Computed values

crystal & space group & system & theory & remark & result & expt. \\
\hline
GeO8SiSn2 & I-4 & - & PBEsol & - & calculated VBM–CBM gap 1.6 eV & - \\
AlAuSe4Sn & I-4 & - & rVV10 & - & ΔHf -0.4 eV/atom & - \\
Sc2ZrTaN4 & P2/m & +0.75% uniaxial strain along [001] & TASK & - & density of states within about 0.2 eV of the Fermi energy 0.258 states/eV per atom & - \\
Pt7Cu & Fm-3m & +3% biaxial strain in the (001) plane & PBEsol & - & atomic volume 15 Å^3/atom & unstrained Pt7Cu (Fm-3m): volume = 14.77 Å³/atom (diffraction) \\
KLaO6Sn2 & P4/mmm & +2.4% strain along the [100] axis, no transverse cell relaxation & PBEsol & - & strain-induced change in total energy 6.121 meV atom⁻¹; uniaxial stress (tension positive) 6.249 GPa & - \\
scheelite-type PbWO4 & I41/a & +1% uniaxial strain along [001], other dimensions held & r²SCAN & - & calculated VBM–CBM gap 3.6 eV & unstrained PbWO4 (scheelite, I41/a): band gap = 3.9 eV \\
SnGeTe3 & P-31m & - & MS2 & - & density of states within about 0.2 eV of the Fermi energy 0.372 states/eV per atom & - \\
Cu3FeNi2Pd2 & P4mm & - & PET-OMat-S (machine-learned potential) & - & compression modulus 159 GPa & - \\
LaTiNO2 & Pmma & - & HSE06 & - & calculated VBM–CBM gap 1.8 eV & - \\
Ba3SrGe2O6 & P-3m1 & +2% biaxial strain in the (10-10) plane & HSE06 & doubtful & conduction-band effective mass 0.91 mₑ & - \\
Cu2In2O2SSe & P4mm & at the lattice parameters of Cu2Bi2O2SSe & rev-vdW-DF2 & - & density of states within about 0.2 eV of the Fermi energy 0.345 states/eV per atom & - \\
Ir3Ru3V2 & R-3m & [0001]–[11-20] shear strain: +3.6% & HSE12s & - & strain-induced change in total energy 8.911 meV atom⁻¹; shear stress 6.139 GPa & - \\
LiCu2F6 & P321 & - & r²SCAN & - & magnetic moment 0.3 μB/atom & - \\
AlIn5N7Y & R3m & +1% isotropic strain within the (0001) plane & PBEsol & - & calculated minimum direct energy gap 0.684 eV & - \\
CrTe4V2 & C2/m & - & PBEsol & - & ΔHf -0.3 eV/atom & - \\
GaPRh5 & P4/mmm & - & HSE06 & - & atomic volume 14 Å^3/atom & - \\